DFT results

V3S2 in R32, on the lattice of Ni3S2 by PBEsol -> density of states within about 0.2 eV of the Fermi energy 1.029 states/eV per atom
Ga2AlAs3 in I-4m2, +0.75% uniaxial strain along [100] by PBEsol -> conduction-band effective mass 0.05 m_0
half-Heusler ZrNiGe in F-43m by PET-OMat-S (machine-learned potential) (remark: doubtful) -> average κ_L at 300 K 18.62 W/mK, average lattice thermal conductivity of the isotopically pure crystal at 300 K 21.55 W/mK
ordered Si0.5Sn0.5 in P-6m2, +2.25% biaxial strain in the (0001) plane by PBEsol -> Hill-averaged shear modulus G_H 34.58 GPa, VRH Young's modulus 84.86 GPa, elastic stiffness constant C11 100.6 GPa, elastic stiffness constant C12 28.90 GPa, elastic stiffness constant C13 20.19 GPa, elastic stiffness constant C33 127.2 GPa
KNa3Cl4 in Pm-3m by PBEsol -> S-wave velocity of the polycrystalline material 2.493 km/s, Θ_D (elastic) 284.1 K
NiAs-type nickel monosulfide, -2.4% uniaxial strain along [1-100], other dimensions held by PBEsol (remark: doubtful) -> average Fermi velocity 3.429 10⁵ m/s
CdMg2N2 in P-3m1 by revPBE+SOC -> calculated band-gap energy 0.52 eV
zinc germanium nitride (ZnGeN2) in R-3m, +1.2% biaxial strain in the (0001) plane by RPBE -> conduction-band effective mass 0.50 m_0
LaPd in Cmcm by WC -> calculated band-gap energy 0.00 eV
CaAl2Si2-type BaMg2As2 by PW91 -> atomic volume 27.4 Å³ per atom
Ta3Au in Fm-3m by PBE -> atomic volume 17.9 Å³ per atom; vs measured: Ta3Au (Pm-3n): volume 17.78 Å³/atom (diffraction)
zinc-blende boron phosphide in F-43m by PBEsol -> compression modulus 169 GPa; vs measured: bulk modulus 173 GPa